Calculated properties

Within r2SCAN+rVV10, Li2RhIn (space group F-43m) is found to have a volume of 15.2 Å^3/atom. In the lab, CeMg2Si2 (P4/mmm) shows a volume of 20.83 Å³/atom (diffraction). Within r2SCAN meta-GGA, CeMg2Si2 (space group P4/mmm) is found to have a volume of 20.9 Å^3/atom. SrAlGeH (space group P3m1) was studied in r2SCAN+rVV10, where its volume equals 19.2 Å^3/atom. Within r2SCAN+rVV10, HfCu2Zn (space group Fm-3m) is found to have a volume of 14.1 Å^3/atom. Within r2SCAN+rVV10, Li2RhPb (space group F-43m) is found to have a volume of 15.9 Å^3/atom. In experiments on Sr2CuO2Br (R-3m), the volume is 22.21 Å³/atom (diffraction). Within r2SCAN+rVV10, Sr2CuO2Br (space group R-3m) is found to have a volume of 21.9 Å^3/atom. Within DFT (PBEsol), Na7Lu8PdS16 (space group R3m) is found to have a volume of 21.1 Å^3/atom. Within r2SCANh, Ga15BN16 (space group P3m1) is found to have a volume of 10.9 Å^3/atom. Experimentally, GaN (P63mc) has a volume of 11.52 Å³/atom (diffraction). Within r2SCANh, alpha-GaN is found to have a volume of 11.3 Å^3/atom. Within r2SCAN meta-GGA, ScAu4 (space group I4/m) is found to have a volume of 17.7 Å^3/atom. Within HSE06 hybrid DFT, CuMg26O27 (space group I4/mmm) is found to have a volume of 9.3 Å^3/atom. In experiments on ZrOs (Pm-3m), the volume is 17.37 Å³/atom (diffraction). ZrOs (space group Pm-3m) was studied in r2SCAN meta-GGA, where its volume equals 17.5 Å^3/atom. Within r2SCAN meta-GGA, CeMg2Ga2 (space group P4/mmm) is found to have a volume of 22.4 Å^3/atom.